GGA-PBE gives ordered Na₀.₅Li₀.₅S (space group P3m1) ((0001) biaxial strain, ε = +1%) a mean electron mass of 0.50 electron masses.
EAM (force field) predicts that ordered Zr₀.₅Ti₀.₅Cu (space group Amm2) (remark: doubtful: it relaxed to a cell whose proportions differ from the given one's by over 8%) has a lowest optical phonon at the zone centre (negative if imaginary) of 61.16 cm⁻¹.
rev-vdW-DF2 gives NbW₃Se₅Te₃ (space group Cm) an energy of formation of -0.4 eV per atom.
GGA-PBE predicts that the Li-Cu-Bi compound Li₂CuBi (space group Fm-3m) has a density of states within about 0.2 eV of the Fermi level of 0.353 states/eV per atom and a mean Fermi velocity of 6.979 10⁵ m/s.
GGA-PBE predicts that NiPt₃GeSi₃ (space group Pm) ((010) biaxial strain, ε = -2.4%) has a volume of 15 Å³ per atom.
r²SCAN predicts that ordered Ga₀.₅AlIn₀.₅O₃ (space group R3) (sheared by +0.75% between the [1-100] and [0001] axes) (remark: doubtful) has a hole mass (harmonic mean over directions) of 1.843 m_e.
HSEsol predicts that Sr2TiPbO6 (space group Amm2) has a calculated smallest direct gap of 2.806 eV.
GGA-PBEsol predicts that ordered Sn₀.₅Si₀.₅C (space group P6₃mc) (P3m1 ordering, 50% unlike pairs) has a density of 5.436 g/cm³ and a mean distance to the nearest neighbour of 1.954 Å.
GW (G₀W₀@PBE) predicts that TlGeI₃ (space group R3m) has a calculated band gap of 1.4 eV.
r²SCAN predicts that H2HfWO6 (space group R-3) has a volume of 9 Å³ per atom.
PET-OMAD-S (machine-learned potential) predicts that SnHfSi2O8 (space group Imm2) (+1.6% biaxial strain in the (001) plane, other dimensions held) has an energy relative to the unstrained cell of 6.627 meV/atom and a mean in-plane stress, positive in tension of 6.281 GPa.
GGA-PBEsol gives monoclinic HfO₂ (space group P2₁/c) a shear modulus (Hill average) of 100.5 GPa, a Young's modulus (Hill average) of 257.6 GPa, an energy relative to the Pca21 structure of -20.35 meV/atom, a Poisson's ratio (Hill average) of 0.281 and a longitudinal speed of sound in a polycrystal of 5.692 km/s. Experimentally, HfO2 (P21/c) has a shear modulus of 109.2 GPa (powder, sonic resonance at room temperature) and a Young's modulus of 240 GPa (monoclinic, 298 K). Experimentally, HfO2 (phase not stated) has a Poisson's ratio of 0.25 (bulk value).